Simulation summary

Q: What does DFT (PBEsol) give for HfRhNiZn intermetallic (space group I4̄m2)?
A: The phonon-limited resistivity at 300 K is 12 μΩ cm.

Q: What does PET-OMat-S (machine-learned potential) give for BeAg₂SiTe₄ (space group I4̄) (remark: without LO-TO splitting)?
A: The top optical phonon is 426 cm-1.

Q: What does r2SCAN+SOC give for the lead germanide PbGe (space group Pmma)?
A: The density of states within about 0.2 eV of the Fermi level is 0.269 states/eV per atom and the mean Fermi velocity is 5.764 10⁵ m/s.

Q: What does r2SCAN+SOC give for Nb3W2 (space group R-3m)?
A: The theoretical band gap is 0.0 eV.

Task: estimate the DFT (PBEsol) result for IrSn₂ intermetallic (space group Fm3̄m).
Answer: volume 21 Å³/atom
Experiment gives IrSn2 (Fm-3m) a volume of 21.22 Å³/atom (diffraction).

Q: What does DFT (PBEsol) give for the lead niobium oxide PbNb₂O₆ (space group C2/m)?
A: The hole mass (harmonic mean over directions) is 0.716 m_e, the shear modulus (Hill average) is 44.09 GPa, the Young's modulus (Hill average) is 114.7 GPa, the Poisson's ratio (Hill average) is 0.301 and the longitudinal speed of sound in a polycrystal is 5.016 km/s.
Measurements on PbNb2O6 (phase not stated) find a Young's modulus of 29 GPa (298 K, poled ceramic, constant field). Measurements on PbNb2O6 (phase not stated) find a longitudinal speed of sound of 3300 m/s (ceramic).

Task: estimate the DFT-LDA result for InGa₃P₃Sb (space group P3m1).
Answer: lowest optical phonon at the zone centre (negative if imaginary) 42.94 cm⁻¹

Q: What does DFT (PBEsol) give for ScPtPd₂ intermetallic (space group P4/mmm)?
A: The lowest optical phonon at the zone centre (negative if imaginary) is 130.3 cm⁻¹, the resistivity from phonons at 300 K (in the basal plane) is 14.83 μΩ cm, the resistivity from phonons at 300 K (along c) is 10.94 μΩ cm, the electron-phonon coupling constant λ is 0.271 and the electrons' mean free path at 300 K is 11.63 nm.